Computed values

compound; space group; theory; remark; result; expt.
Be1 Cl2; #122; r2SCAN+U; -; mean atomic volume 20.9 Å³/atom; Be1 Cl2 (Ibam): volume 22.58 Å³/atom (diffraction)
Cd1 Lu4 Rh1; #216; r2SCAN; -; mean atomic volume 24.2 Å³/atom; -
Cl1 O2 U1; #65; r2SCAN+rVV10; -; mean atomic volume 23.2 Å³/atom; -
Ca3 Co1 O6 Zn1; #167; r2SCAN+U; -; "density 4.53 g cm⁻³; decomposition energy (negative if stable) 3 meV/atom"; -
Cu1 Fe1 S2; #92; r2SCAN linear response, mean field; -; T_N^MFA (linear response) 1216 K; -
K2PtH4; I4/mmm; HSE06; -; calculated min. direct gap 3.76 eV; -
Mg3 Tm1; #194; PBE; 4f moments left out; magnetic moment per atom 0.00 μ_B/atom; -
C1 O2; #122; HSE06; -; mean atomic volume 7.5 Å³/atom; C1 O2 (Pa-3): volume 14.82 Å³/atom (150 K, diffraction)
Y3Ni2Ge4; C2/m; r2SCAN; -; magnetic moment per atom 0.00 μ_B/atom; -
MgCN2; I-42d; PBE; -; mean atomic volume 7.8 Å³/atom; -
Ca1 I4 Sr1; #119; r2SCAN+rVV10; -; enthalpy of formation -1.83 eV atom⁻¹; -
P1 Rh1 Y1; #62; r2SCAN; -; enthalpy of formation -1.35 eV atom⁻¹; -